Within HSE06, the (110) surface of LaNiBi (space group F-43m) (11.7 Å film) is found to have a calculated Eg of 0.4 eV.

A (110) film of Ti2FeIn (about 8 Å thick (on the ordered crystal's own axes)) was studied in SCAN+rVV10, where its calculated Eg equals 0.0 eV.

Within r2SCAN, manganese-site chromium in Nb3MnS6 (space group P6322, No. 182) (on 1 of 4 sublattice sites) is found to have a substitution energy of 0.0 eV.

Within PBEsol, the NbWGe4 (1 1 0) surface (space group C2/m, No. 12) (film thickness 12.4 Å) is found to have a N(E) within ~0.2 eV of EF of 0.482 states/eV per atom.

As measured, Cu2CdGeTe4 (I-42m) has a = 6.114 Å (tetragonal, XRD). stannite Cu2CdGeTe4 was studied in r2SCAN, where its cell parameter a equals 6.180 Å and its c lattice constant equals 12.00 Å.

Within r2SCAN, the Ca2CdAsBi (1 0 0) surface (space group Cmc21, No. 36) (film thickness 4.5 Å) is found to have an EA of 3.4 eV.

the Pd2Te3 (11-20) surface (space group R-3m, No. 166) (film thickness 8.1 Å) was studied in optB88-vdW (remark: doubtful: it includes the strain energy of another functional's geometry), where its surface energy equals 0.8 J/m2.

Within PBEsol, Ca3Mg4 (space group P63/m, No. 176) is found to have a V/N of 30 Å³ per atom.

Oxygen-site sulfur (10-fold site) in strontium uranate (space group R-3m, No. 166) (6.25% S-doped) was studied in HSE06, where its calculated widest gap in the density of states around EF equals 3.338 eV and its calculated E_gap (HOMO-LUMO) equals 3.338 eV.

Experimentally, SrBe2N2 (I4/mcm) has a volume of 11.93 Å³/atom (diffraction). Within SG4, SrBe2N2 (space group I4/mcm) is found to have a V/N of 12 Å³ per atom.

Within PBEsol, the BaIrGa2 (11-20) surface (space group R-3m, No. 166) (film thickness 12.8 Å) is found to have a surface energy of 1.0 J/m2.

Within r2SCAN, MoSn5 (space group I4/mcm, No. 140) is found to have a V/N of 24 Å³ per atom.